## GePb3C3Sn (Cm, no. 8)
PBE+D3 results
mean density of states in a window of roughly ±0.4 eV centred on EF: 0.087 states/eV per atom

## AlGaB10N10As2 (P1, no. 1)
HSE06 results
remark: doubtful: it includes the strain energy of another functional's geometry
mixing energy relative to AlB5N5As and GaB5N5As in the Cm structure: -4.249 meV per atom

## YSc2N3 (Immm, no. 71), (010) surface plane, 4.7 Å slab
revPBE results
valence band maximum below the vacuum level: 2.7 eV

## Al5P2As3 (R3m, no. 160), (11-20) surface plane, 6.0 Å slab
PBE results
specific surface energy: 0.8 J m⁻²

## Zn3SiGe2N6 (C2/m, no. 12), neutral vacancy on the zinc sublattice (V_Zn) (site 2 of 2), 36-atom simulation cell
PBEsol results
largest local spin magnetic moment μ_spin: 0.001 Bohr magnetons

## chromium(III) oxide chloride (CrOCl), nanosheet
PBEsol+U results
largest local spin magnetic moment μ_spin: 2.635 Bohr magnetons

## In4TeSeS2 (Pm, no. 6), nanosheet, 1L nanosheet
LDA results
remark: doubtful
valence band maximum below the vacuum level: 5.7 eV

## Al2PAs (R3m, no. 160), (11-20) surface plane, 9.9 Å slab
PBE+D3 results
valence band maximum below the vacuum level: 5.5 eV

## antifluorite dimagnesium stannide (Fm-3m, no. 225), neutral vacancy on the magnesium sublattice (V_Mg), 24-atom supercell, Mg-rich conditions
LDA results
E_form: 1.3 eV

## In5PAs4 (I-4m2, no. 119), (100) surface plane, 6.4 Å slab
r2SCAN results
mean nearest-neighbour distance: 2.608 Å
z_max − z_min of the slab's atomic positions: 4.821 Å
shortest interatomic distance: 2.542 Å

## CoFe (Imma)
PBE results
net magnetization: 2.2 μB per atom
experimental value: CoFe (Pm-3m): net moment = 2.42 μB/atom (at room temperature, by vibrating sample magnetometry, on an annealed powder)

## scheelite strontium tungsten oxide, neutral vacancy on the strontium sublattice (V_Sr), 24-atom simulation cell
PBEsol results
total magnetic moment per cell: 2 Bohr magnetons
largest local spin magnetic moment μ_spin: 0.158 Bohr magnetons

## Zn4SSeTe2 (P3m1, no. 156)
HSE06@PBE results
calculated minimum direct energy gap: 1.311 eV

## RbMnSb (P4/nmm, no. 129), (100) surface plane, 6.9 Å slab
PBEsol results
remark: not the ground state
work function Φ: 2.2 eV

## ZrTiP2Cl2 (Pmm2)
PBE+D3(BJ) results
mean density of states in a window of roughly ±0.2 eV centred on EF: 0.159 states/eV per atom

## V2RuFe (P4/mmm, no. 123), (110) surface plane, 4.1 Å slab
PBEsol results
remark: doubtful
mean nearest-neighbour distance: 2.319 Å
z_max − z_min of the slab's atomic positions: 2.038 Å
shortest interatomic distance: 2.272 Å

## WC-type molybdenum monophosphide, (11-20) surface plane, 8.1 Å slab
optB88-vdW results
work function Φ: 4.8 eV

## C11b tungsten silicide, (001) surface plane, 7.9 Å slab
PBE results
mean density of states in a window of roughly ±0.2 eV centred on EF: 0.594 states/eV per atom

## MgZnO2 (R-3m, no. 166), fluorine replacing oxygen (F_O), -1.5% equibiaxial strain in (0001) ∥ cubic {111}, replacing 1 in every 26
SevenNet-0+D3(BJ) (machine-learned potential) results
substitution energy E_sub: 1.2 eV

## cubic cadmium(II) selenide (F-43m, no. 216), neutral vacancy on the cadmium sublattice (V_Cd), 32-atom simulation cell
PBE results
average nearest-neighbor outward relaxation at the defect site: -0.163 Å
largest displacement of a host atom: 0.163 Å

## RuIr3O8 (Cmmm, no. 65), (010) surface plane, 9.5 Å slab
PBEsol results
calculated bandgap energy: 0.0 eV

## TiPt3 (Cmmm, no. 65), zirconium replacing titanium (Zr_Ti), doped with 12.5% zirconium and biaxially strained by -0.5% in the (110) plane
LDA results
mean density of states in a window of roughly ±0.4 eV centred on EF: 0.504 states/eV per atom

## Ga4PN3 (P-43m, no. 215), sulfur replacing phosphorus (S_P), substitution level 1/4
PBEsol results
remark: doubtful
substitution energy E_sub: -1.1 eV

## CoCuSn2 (P-3m1), (10-10) surface, 10.3 Å film
r2SCAN results
work function Φ: 4.4 eV